crystal  space group  system  functional  remark  result  experiment
Mg3Y  Pm-3m, No. 221  -  WC  -  lowest optical phonon at the zone centre (negative if imaginary) 163.9 cm⁻¹  -
Rh3Si  I4/mcm, No. 140  -  PET-OMAD-S (machine-learned potential)  -  shear modulus (Hill average) 109.5 GPa; Young's modulus (Hill average) 287.4 GPa; elastic constant C11 408.1 GPa; elastic constant C12 151.2 GPa; elastic constant C13 193.0 GPa; elastic constant C33 411.9 GPa  -
ScWB2  Amm2  -  PBEsol  -  lowest optical phonon at the zone centre (negative if imaginary) 250.2 cm⁻¹; electron-phonon coupling constant λ 0.322; electrons' mean free path at 300 K 8.924 nm  -
rock-salt YN  -  under uniaxial strain of -1.5% in the [001] direction  HISS  -  volume 14 Å³/atom  unstrained YN (Fm-3m): volume 14.50 Å³/atom (diffraction)
IrB  I41md, No. 109  -  LDA  -  theoretical band gap 0.0 eV  -
Mg2LaTaO6  R-3, No. 148  -  PBEsol  -  shear modulus (Hill average) 78.64 GPa; Young's modulus (Hill average) 201.9 GPa; elastic constant C11 272.4 GPa; elastic constant C12 112.5 GPa; elastic constant C13 92.19 GPa  -
In5P4Sb  Cm, No. 8  -  r²SCAN  -  shortest distance from P to its first shell of neighbours 2.553 Å; longest distance from P to its first shell of neighbours 2.582 Å  -
ScPtPdZn  I-4m2, No. 119  -  revTPSS  -  density of states within about 0.2 eV of the Fermi level 0.353 states/eV per atom; mean Fermi velocity 6.063 10⁵ m/s  -
BaMn2PAs  I4mm, No. 107  -  SevenNet-0 (machine-learned potential)  without LO-TO splitting  highest zone-center phonon frequency 315 cm-1  -
MoWSe6  C2/m, No. 12  -  PBEsol  -  shear modulus (Hill average) 63.61 GPa; Young's modulus (Hill average) 155.2 GPa; highest zone-centre vibration of the computed cell 270.8 cm⁻¹; energy of mixing from WSe3 and MoSe3 in the Im-3 structure 0.293 meV/atom; Poisson's ratio (Hill average) 0.220; longitudinal speed of sound in a polycrystal 4.928 km/s  -
Sn2Bi2Te2S3  Cm, No. 8  -  PBEsol  -  formation energy -0.3 eV/atom  -
LiAsN2  I-42d  -  PBEsol  -  elastic Debye temperature 586.8 K  -
Ca4Po3Te  Pm-3m  +3.6% biaxial strain in the (001) plane, other dimensions held  r²SCAN  -  lowest optical phonon at the zone centre (negative if imaginary) 42.40 cm⁻¹; mean electronic relative permittivity 6.376; long-wavelength refractive index (mean over directions) 2.525  -
Li2Tl2STe3  C2, No. 5  (001)-plane biaxial strain: +1%  rev-vdW-DF2  -  energy relative to the unstrained cell 0.747 meV/atom; mean in-plane stress, positive in tension 0.376 GPa  -
Ge4TeSeS4  P1, No. 1  -  HSE06  doubtful: it relaxed to a cell whose proportions differ from the given one's by over 8%  transverse speed of sound in a polycrystal 1.303 km/s; elastic Debye temperature 131.2 K  -
TaCu2Al  P4/mmm, No. 123  -  LDA  -  volume 13 Å³/atom  -
NaYRuH6  F-43m, No. 216  (111)-plane biaxial strain: -1.6%  PET-OMAD-S (machine-learned potential)  -  volume 9 Å³/atom  -
Mn4Pd4Ge  I4/mmm, No. 139  -  PBEsol  not the ground state  net magnetic moment 1.7 μB/atom  -
GeSiC  P3m1, No. 156  under uniaxial strain of -1% in the [0001] direction  MACE-MPA-0 (machine-learned potential)  -  volume 14 Å³/atom  -
Ga5As4Sb  R3m, No. 160  6 GPa  PBE0  -  theoretical smallest direct gap 1.540 eV  -
Mo3W2Ru  P4/mmm, No. 123  in the Ta3W2Ru lattice  r²SCAN  -  density of states within about 0.2 eV of the Fermi level 0.968 states/eV per atom; Drude plasma energy (mean over directions) 4.920 eV; Drude plasma energy (in the basal plane) 5.174 eV; Drude plasma energy (along c) 4.366 eV; resistivity times mean free path, ρλ (mean over directions) 8.524 10⁻¹⁶ Ω m²; resistivity times mean free path, ρλ (in the basal plane) 7.462 10⁻¹⁶ Ω m²  -
HfWGeSi3  P4mm  -  HSE06  -  formation energy -0.3 eV/atom  -
HfPdCoSi2  I-4m2  -  r2SCAN-L  -  density of states within about 0.2 eV of the Fermi level 0.611 states/eV per atom  -
Sn4S5  I4/m, No. 87  (110)-plane biaxial strain: +2.4%  r²SCAN  -  density of states within about 0.2 eV of the Fermi level 0.390 states/eV per atom; energy relative to the unstrained cell 6.616 meV/atom; mean in-plane stress, positive in tension 1.439 GPa  -